{"formula": "scacchite (MnCl2)", "sg": "R-3m", "xc": "BEEF-vdW", "ΔEf [eV per atom]": -1.35, "experiment": "formation enthalpy -482.4 kJ/mol (298 K)"}
{"formula": "rock salt lanthanum monosulfide", "sg": "Fm-3m, no. 225", "xc": "RPBE", "ΔEf [eV per atom]": -2.08, "experiment": "formation enthalpy -456 kJ/mol (298 K)"}
{"formula": "indium antimonide (InSb)", "xc": "r2SCANh", "ΔEf [eV per atom]": -0.29, "experiment": "formation enthalpy -30.5 kJ/mol (zincblende, 300 K)"}
{"formula": "CsCl-type CdTm", "xc": "RPBE", "ΔEf [eV per atom]": -0.30}
{"formula": "B2Bi4O9", "sg": "P2_1/c, no. 14", "xc": "r2SCAN+rVV10", "ΔEf [eV per atom]": -1.82}
{"formula": "Co3Nb", "sg": "P6_3mc, no. 186", "xc": "AM05", "ΔEf [eV per atom]": -0.13, "experiment": "Co3Nb (phase not stated): formation enthalpy -14.1 kcal/mol (298 K)"}
{"formula": "Hg3S4Tl2", "sg": "C2/c, no. 15", "xc": "r2SCAN+D3", "ΔEf [eV per atom]": -0.32}
{"formula": "colquiriite LiCAF", "xc": "MS2", "ΔEf [eV per atom]": -3.58}
{"formula": "TlGaTe2", "sg": "I4/mcm", "xc": "rVV10", "ΔEf [eV per atom]": -0.35}
{"formula": "L12 FePt3", "sg": "Pm-3m, no. 221", "xc": "revPBE+D3", "ΔEf [eV per atom]": -0.20, "experiment": "formation enthalpy -82.6 kJ/mol (give or take 0.024)"}
{"formula": "α-cobalt(II) iodide", "sg": "P-3m1, no. 164", "xc": "B3LYP", "remark": "it relaxed far from the starting structure", "ΔEf [eV per atom]": -0.52, "experiment": "formation enthalpy -88.7 kJ/mol (298 K)"}
{"formula": "spinel zinc cobaltite", "xc": "r2SCAN", "ΔEf [eV per atom]": -1.50}
{"formula": "rock salt gadolinium nitride", "xc": "r2SCAN", "ΔEf [eV per atom]": -1.71, "experiment": "formation enthalpy -331 kJ/mol (rock salt)"}
{"formula": "GeTe4Zr", "sg": "Cmc2_1, no. 36", "xc": "HSE06+D3", "ΔEf [eV per atom]": -0.63}
{"formula": "cesium tin(IV) iodide double perovskite", "xc": "PBEsol", "ΔEf [eV per atom]": -0.91}
{"formula": "LiO8W2Yb", "sg": "P2/c, no. 13", "xc": "B3LYP", "ΔEf [eV per atom]": -2.67}
{"formula": "Ag2I4MoO14", "sg": "C2/c, no. 15", "xc": "r2SCAN", "ΔEf [eV per atom]": -0.66}
{"formula": "InBr", "sg": "Cmcm", "xc": "revPBE+D3", "ΔEf [eV per atom]": -0.67, "experiment": "formation enthalpy -175.3 kJ/mol (298.15 K)"}
{"formula": "LaIr2", "sg": "Fd-3m", "xc": "PBEsol", "ΔEf [eV per atom]": -0.69}
{"formula": "CeRu4P12", "sg": "Im-3", "xc": "revPBE", "ΔEf [eV per atom]": -0.67}
{"formula": "antimony telluroiodide (SbTeI)", "sg": "C2/m, no. 12", "xc": "LDA", "ΔEf [eV per atom]": -0.21, "experiment": "formation enthalpy -55.9 kJ/mol (at 298 K, by electromotive force measurements)"}
{"formula": "cesium sulfate (Cs2SO4)", "sg": "Pnma, no. 62", "xc": "PET-MAD (a learned potential that was trained on r2SCAN), at its own relaxed structure and not DFT's", "ΔEf [eV per atom]": -2.05, "experiment": "formation enthalpy -1443 kJ/mol, or -2.1366 eV/atom (298 K)"}
{"formula": "kagome Fe3Sn2", "sg": "R-3m, no. 166", "xc": "r2SCAN+rVV10", "ΔEf [eV per atom]": 0.04}
{"formula": "Au2Lu", "sg": "I4/mmm, no. 139", "xc": "optB86b-vdW", "ΔEf [eV per atom]": -0.89}